DFT results

| compound | symmetry | system | experiment | method | result |
|---|---|---|---|---|---|
| antiperovskite La3AlN | Pm-3m | - | a = 5.09 Å (X-ray diffraction) | DFT (PBEsol) | lattice parameter along the a axis 5.027 angstrom; ρ 5.981 g/cm3; average distance from each atom to its closest neighbor 2.722 angstrom |
| L12 YAl3 | Pm-3m | - | YAl3 (hexagonal, high-temperature): density 3.6 g/cm³ | DFT (PBEsol) | lattice parameter along the a axis 4.221 angstrom; ρ 3.749 g/cm3; average distance from each atom to its closest neighbor 2.985 angstrom |
| ordered Ge0.25Sn0.75O2 | Pmmm | - | - | DFT (PBE) | lattice parameter along the a axis 3.157 angstrom; cell parameter along the b axis 6.674 angstrom; unit-cell parameter c 6.739 angstrom; ρ 6.512 g/cm3; average distance from each atom to its closest neighbor 2.019 angstrom |
| hexagonal AgNiO2 | P63/mmc | - | a = 2.937, c = 12.237 Å (powder) | DFT (PBEsol) | lattice parameter along the a axis 2.903 angstrom; unit-cell parameter c 12.16 angstrom; ρ 7.429 g/cm3; average distance from each atom to its closest neighbor 1.969 angstrom |
| CuIn | P4/mmm | - | - | DFT (PBE) | lattice parameter along the a axis 3.097 angstrom; unit-cell parameter c 3.721 angstrom; ρ 8.299 g/cm3; average distance from each atom to its closest neighbor 2.874 angstrom |
| In4AlGaAs2Sb4 | Cm | +0.5% biaxial strain in the (010) plane | - | DFT (PBEsol) | lattice parameter along the a axis 7.671 angstrom; cell parameter along the b axis 13.24 angstrom; unit-cell parameter c 7.673 angstrom; ρ 5.401 g/cm3; average distance from each atom to its closest neighbor 2.618 angstrom; minimum distance from Al to its nearest neighbors 2.551 angstrom |
| CdZn2S3 | P3m1 | - | - | DFT (PBEsol) | lattice parameter along the a axis 3.883 angstrom; unit-cell parameter c 19.29 angstrom; ρ 4.474 g/cm3; average distance from each atom to its closest neighbor 2.349 angstrom; minimum distance from S to its nearest neighbors 2.308 angstrom; longest S–X distance (X = first-shell neighbor) 2.509 angstrom |
| Mg2SnGeN4 | Pc | - | - | DFT (PBEsol) | lattice parameter along the a axis 5.330 angstrom; cell parameter along the b axis 5.713 angstrom; unit-cell parameter c 8.582 angstrom; ρ 4.791 g/cm3; average distance from each atom to its closest neighbor 1.942 angstrom; angle between the a and c axes of the conventional cell 128.3 ° |
| Ga3AsSb2 | Imm2 | +1% strain applied along the [010] axis | - | DFT (PBE) | lattice parameter along the a axis 4.293 angstrom; cell parameter along the b axis 12.99 angstrom; unit-cell parameter c 6.026 angstrom; ρ 5.213 g/cm3; average distance from each atom to its closest neighbor 2.568 angstrom; minimum distance from Ga to its nearest neighbors 2.506 angstrom |
| Sr2PbHfO6 | P4/mmm | at 8 GPa | - | DFT (r2SCAN) | lattice parameter along the a axis 4.106 angstrom; unit-cell parameter c 8.190 angstrom; ρ 7.900 g/cm3; average distance from each atom to its closest neighbor 2.203 angstrom; ⟨d_NN⟩ (Pb site, 6-fold coordination) 2.067 angstrom |
| CuInCl4 | P2/m | - | - | PBE+D3(BJ) | lattice parameter along the a axis 5.766 angstrom; cell parameter along the b axis 3.717 angstrom; unit-cell parameter c 6.389 angstrom; ρ 3.884 g/cm3; average distance from each atom to its closest neighbor 2.527 angstrom; angle between the a and c axes of the conventional cell 91.57 ° |
| Pb2NiGe2O7 | P21212 | - | - | PBE+U | lattice parameter along the a axis 8.209 angstrom; cell parameter along the b axis 8.509 angstrom; unit-cell parameter c 5.445 angstrom |
| NbWV2O8 | P2/m | -1% strain applied along the [100] axis | - | DFT (PBE) | lattice parameter along the a axis 4.700 angstrom; cell parameter along the b axis 2.942 angstrom; unit-cell parameter c 9.549 angstrom; ρ 6.374 g/cm3; average distance from each atom to its closest neighbor 1.970 angstrom; minimum distance from V to its nearest neighbors 1.959 angstrom |
| Ru5Cu2Al3 | P2/m | at a pressure of 5 GPa | - | DFT (PBEsol) | lattice parameter along the a axis 6.558 angstrom; cell parameter along the b axis 2.940 angstrom; unit-cell parameter c 6.572 angstrom; ρ 9.348 g/cm3; average distance from each atom to its closest neighbor 2.529 angstrom; minimum distance from Ru to its nearest neighbors 2.523 angstrom |
| SrCeCuO4 | I4mm | - | - | DFT (PBE) | lattice parameter along the a axis 3.777 angstrom; unit-cell parameter c 13.08 angstrom; ρ 6.321 g/cm3; average distance from each atom to its closest neighbor 2.074 angstrom; minimum distance from O to its nearest neighbors 1.891 angstrom; longest O–X distance (X = first-shell neighbor) 2.396 angstrom |
| NaCu3O2 | R-3m | - | - | DFT (PBEsol) | lattice parameter along the a axis 5.992 angstrom; unit-cell parameter c 8.279 angstrom; ρ 4.753 g/cm3; average distance from each atom to its closest neighbor 1.882 angstrom; minimum distance from Na to its nearest neighbors 2.200 angstrom; longest Na–X distance (X = first-shell neighbor) 2.200 angstrom |